{"formula": "ZnBe2S3", "sg": "Cc", "xc": "DFT (r2SCAN)", "formation energy [eV per atom]": -1.1}
{"formula": "alpha-AgVO3", "sg": "C2/c", "case": "no spin", "xc": "DFT (r2SCAN)", "formation energy [eV per atom]": -1.8}
{"formula": "Mg3ZnO4", "sg": "P-43m", "xc": "DFT (r2SCAN)", "formation energy [eV per atom]": -2.5}
{"formula": "Sc2TaCo5B2", "sg": "P4/mbm", "xc": "revTPSS", "formation energy [eV per atom]": -0.5}
{"formula": "SrCu2GeS4", "sg": "P3221", "xc": "r2SCAN+rVV10", "formation energy [eV per atom]": -1.0}
{"formula": "BaLa2ZnO5", "sg": "I4/mcm", "xc": "DFT (r2SCAN)", "formation energy [eV per atom]": -3.1}
{"formula": "ordered HgTe0.25Se0.25S0.5", "sg": "I-42m", "xc": "HSEsol", "formation energy [eV per atom]": -0.3}
{"formula": "La7Ti8MoSb8O48", "sg": "P312", "xc": "r2SCANh", "formation energy [eV per atom]": -2.8}
{"formula": "CeMnRuGe2", "sg": "I-4m2", "xc": "DFT (r2SCAN)", "formation energy [eV per atom]": -0.7}
{"formula": "Sn11OsO24", "sg": "Pmmm", "xc": "DFT (r2SCAN)", "formation energy [eV per atom]": -1.8}
{"formula": "PtIn6Ge2O9", "sg": "Fm-3m", "xc": "DFT (r2SCAN)", "formation energy [eV per atom]": -1.6}
{"formula": "2H-AuAlO2", "sg": "P63/mmc", "xc": "r2SCAN+U+rVV10", "formation energy [eV per atom]": -2.1}
{"formula": "Ba8PbW16O51(TeO3)7", "sg": "Cm", "xc": "DFT (r2SCAN)", "formation energy [eV per atom]": -2.3}
{"formula": "Ba12CuRu3O28", "sg": "P1", "xc": "DFT (r2SCAN)", "formation energy [eV per atom]": -1.9}
{"formula": "Cu2ZnGeTe3Se", "sg": "Cm", "xc": "HSE06+D3", "formation energy [eV per atom]": -0.3}
{"formula": "ZnWO4", "sg": "P2/c", "xc": "DFT (r2SCAN)", "formation energy [eV per atom]": -2.1, "experimental value": "formation enthalpy = -1231 kJ/mol (298 K, Kubaschewski's thermochemical tables)"}
{"formula": "Cu4Al4MoO4(SO4)7", "sg": "Cm", "xc": "r2SCANh", "formation energy [eV per atom]": -1.8}
{"formula": "Ti2NbSn", "sg": "Fm-3m", "xc": "DFT (r2SCAN)", "formation energy [eV per atom]": -0.3}
{"formula": "Rb2GeSe3", "sg": "C2/m", "xc": "r2SCAN+rVV10", "formation energy [eV per atom]": -1.0}
{"formula": "Ca23GaZr4O32", "sg": "Cm", "xc": "r2SCAN0", "formation energy [eV per atom]": -3.3}
{"formula": "LiW2O6", "sg": "Immm", "xc": "DFT (r2SCAN)", "formation energy [eV per atom]": -2.3}
{"formula": "Ti3CSb", "sg": "Cmcm", "xc": "DFT (r2SCAN)", "formation energy [eV per atom]": -0.8}
{"formula": "ZnIn2SnAs4", "sg": "I-42m", "xc": "r2SCAN+rVV10", "formation energy [eV per atom]": -0.3}
{"formula": "InAl7Si16O40(O2)4", "sg": "P1", "xc": "r2SCAN+rVV10", "formation energy [eV per atom]": -2.8}